Computed values

At the HSEsol level, zircon-type BiVO$_{4}$ shows a theoretical smallest direct gap of 3.683 eV.
At the MACE-MPA-0 (machine-learned potential) level, tetragonal ZrWTe$_{8}$(110) (P422) (9.1 Å film) shows a surface energy of 0.12 J/m².
According to PET-OMat-S (machine-learned potential), monoclinic TaW$_{5}$Nb$_{2}$C$_{6}$ (Pm) has an energy of formation of -0.18 eV per atom.
At the DFT (PBE) level, tetragonal KInS$_{2}$ (I$\bar{4}$2d) (remark: doubtful: it includes the strain energy of another functional's geometry) shows an energy of formation of -0.94 eV per atom.
According to DFT (PBEsol), a (110) thin film of YCu (about 7 Å thick, with Sc for the outermost Y) has a density of states within about 0.2 eV of the Fermi level of 1.067 states/eV per atom.
According to PBE+D3(BJ), cubic KF(110) (Fm$\bar{3}$m) (11.3 Å film) has an electron affinity of 0.90 eV.
At the DFT (PBE) level, α-quartz GeO$_{2}$ shows a theoretical widest gap near the Fermi level of 3.089 eV and a theoretical gap between filled and empty levels of 3.089 eV. Measurements on it find a band gap of 6.6 eV (hexagonal, quartz type).
According to DFT (PBEsol), hexagonal ordered Mo$_{0.5}$W$_{0.5}$Se$_{2}$ (P$\bar{6}$m2) has a theoretical widest gap near the Fermi level of 0.863 eV and a theoretical gap between filled and empty levels of 0.863 eV. When Mo0.5W0.5Se2 (monolayer, P63/mmc) is measured, the optical gap is 1.65 eV (monolayer, 12 K, photoluminescence).
According to DFT (LDA), monoclinic SnCl$_{4}$ (P2/c) has a theoretical band gap of 2.11 eV.
According to DFT (PBEsol), HfGeO4 (P21/c) has a theoretical band gap of 2.61 eV.
At the MACE-MPA-0 (machine-learned potential) level, a neutral Ti-site vacancy ($\mathrm{V_{Ti}}$) (site 2 of 2) in trigonal TaTi$_{3}$Se$_{8}$ (P$\bar{3}$m1) (36-atom cell, from the pure elements) (remark: doubtful: it includes the strain energy of another functional's geometry) shows a defect formation energy of 5.26 eV.
At the DFT (PBE) level, orthorhombic TiNiSi (Pnma) shows a volume of 13.2 Å³ per atom. Experimentally, TiNiSi (Pnma) has a volume of 13.19 Å³/atom (diffraction).